DFT results

At the HSEsol level, the Fe5Co6Al (001) surface [Immm, #71] (slab thickness = 17.9 Å) shows a theoretical VBM–CBM gap of 0.00 eV. At the GGA-PBEsol level, the (100) surface of Cs2MgI4 [I4/mmm] (14.5 Å film) shows an E_vac − E_VBM of 5.22 eV. According to HSE, a neutral N vacancy in AlB3N4 [P-43m] (64-atom cell) has a theoretical widest DOS gap near the Fermi level EF of 2.653 eV, a theoretical gap between the highest occupied and lowest unoccupied levels of 0.000 eV, a total spin magnetic moment of the cell of 1 μB and a maximum local spin moment of 0.128 μB. According to r2SCAN+rVV10, a neutral Se-on-Te antisite (site 3 of 3) in WMo3Se5Te3 [Pm] (24-atom cell, from the pure elements) has a defect formation energy of -0.73 eV. At the HSE level, the Al2NP (010) surface [Cm, #8] (slab thickness = 6.9 Å) shows an electron affinity of 3.42 eV. At the HSE12 level, the BaSiTe3 (001) surface [P-1, #2] (slab thickness = 7.9 Å) shows a theoretical direct band gap of 2.266 eV. According to SOGGA11, Hf2Zr2Zn2In5 [Pm, #6] has a density of states within about 0.4 eV of the Fermi energy of 0.471 states/eV per atom and a mixing energy relative to Zr4Zn2In5 and Hf4Zn2In5 in the P2/m structure of -0.731 meV/atom. At the HSE12 level, NiGaSn2O6 [R3, #146] shows a total magnetic moment per atom of 0.17 μB/atom. At the HSE level, Zr2IrPtSi2 [Pmn21] shows a density of states within about 0.4 eV of the Fermi energy of 0.362 states/eV per atom. At the r²SCAN level, a two-dimensional structure of CoFCl [P2_1/m, #11] (1 layer thick) (remark: doubtful: it includes the strain energy of another functional's geometry) shows a formation energy from the elements of -1.59 eV atom⁻¹. According to SevenNet-l3i5 (machine-learned potential), a neutral Ta vacancy in NaBa3Ta2O9 [P-3m1] (45-atom cell, from the pure elements) has a defect formation energy of 14.90 eV. At the HSE level, the Ti2Co2NiSi4 (11-20) surface [P-3m1, #164] (slab thickness = 3.8 Å) shows a theoretical VBM–CBM gap of 0.00 eV. Experiment gives undoped Sr2SnO4 (Cmce) an optical gap of 4.6 eV (roughly, at an unstated temperature, by optical absorption). At the CAM-B3LYP level, iridium at the strontium position (Ir_Sr) in Sr2SnO4 [P4_2/ncm, #138] (1 of 8 replaced) (remark: doubtful) shows a theoretical widest DOS gap near the Fermi level EF of 4.968 eV. At the GGA-PBEsol level, the (100) surface of CoPTe [Pmn21] (3.6 Å film) shows a surface energy of 1.03 J m⁻². Experimentally, undoped MgSiN2 (wurtzite-type superstructure, orthorhombic, Pna21) has a band gap of 5.6 eV (powder, X-ray absorption and emission spectroscopy). At the HSE level, molybdenum at the silicon position (Mo_Si) in β-NaFeO2-type MgSiN2 (1 of 8 replaced) (remark: doubtful) shows a theoretical widest DOS gap near the Fermi level EF of 2.441 eV. According to PBEsol+DMFT, Zr2WMo3 [R-3m] has a theoretical VBM–CBM gap of 0.00 eV. At the PBEsol+DMFT level, inverse Heusler Fe2CoGe shows a largest long-lived d-shell local moment in the paramagnetic state of 2.459 μB and an instantaneous d-shell moment (maximum over sites) of 2.684 μB. According to HSE, ordered FeIrMnAl0.75Ga0.25 [P-43m, #215] has a total magnetic moment per atom of 1.96 μB/atom. According to r2SCAN+D4, phosphorus at the selenium position (P_Se) in chalcopyrite AgAlSe2 (1 of 16 replaced) has a total spin magnetic moment of the cell of 1 μB and a maximum local spin moment of 0.300 μB. At the r2SCAN+rVV10+SOC level, TlAuSe [C2/m] (remark: doubtful: the average over energy may be far from the value at the Fermi level itself, and can even change the other way) shows a density of states within about 0.4 eV of the Fermi energy of 0.109 states/eV per atom. At the GGA-PBEsol level, orthorhombic SrSnO3 [Pnma, #62] shows a formation energy from the elements of -2.32 eV atom⁻¹. At the rev-vdW-DF2 level, a two-dimensional structure of Hf2ZrSe4Te2 [Cm, #8] (2-layer stack) shows an E_vac − EF of 5.10 eV. At the GGA-PBEsol level, neutral oxygen at an interstitial site (O_i) in ordered Zr1.25Ti0.75N [Pmm2, #25] (cell size N_atoms = 36) shows a density of states within about 0.4 eV of the Fermi energy of 0.522 states/eV per atom. According to GGA-PBEsol, the ScAgTe2 (100) surface [P-42_1m, #113] (slab thickness = 13.4 Å) has a theoretical direct band gap of 0.468 eV. According to r²SCAN, the (11-20) surface of Mg2LaAu4Zn [R-3m] (6.8 Å film) has a surface energy of 0.95 J m⁻². According to DD-RSH-CAM, calcium at the potassium position (Ca_K) in K2Na2ThO4 [C2/m, #12] (1 of 6 replaced) has a theoretical widest DOS gap near the Fermi level EF of 3.088 eV, a theoretical gap between the highest occupied and lowest unoccupied levels of 1.494 eV, a total spin magnetic moment of the cell of 1 μB and a maximum local spin moment of 0.024 μB. According to HISS, the TiBi4 (001) surface [C2/c, #15] (slab thickness = 9.0 Å) (remark: doubtful: it includes the strain energy of another functional's geometry) has a surface energy of 0.44 J m⁻². At the OFR2 level, tin at the indium position (Sn_In) in ordered LaPd2In0.5Al0.5 [P-3m1, #164] (1 of 4 replaced) (remark: doubtful: it includes the strain energy of another functional's geometry) shows a ΔE_sub of -0.14 eV. At the PBEsol+DMFT level, H4Pb2CuO4Cl2 [P4mm] shows a largest long-lived d-shell local moment in the paramagnetic state of 0.887 μB and an instantaneous d-shell moment (maximum over sites) of 0.949 μB. At the vdW-DF2 level, a two-dimensional structure of PtV2S6 shows an E_vac − EF of 5.84 eV. At the r²SCAN level, the (100) surface of NiTa2O6 [P42/mnm] (9.5 Å film) shows a total magnetic moment per atom of 0.22 μB/atom. At the optB88-vdW level, Pb substituting for Sn (site 2 of 2) in Ba4Sn3O10 [I4/mmm] (1 in 6) shows a theoretical widest DOS gap near the Fermi level EF of 1.052 eV and a theoretical gap between the highest occupied and lowest unoccupied levels of 1.052 eV.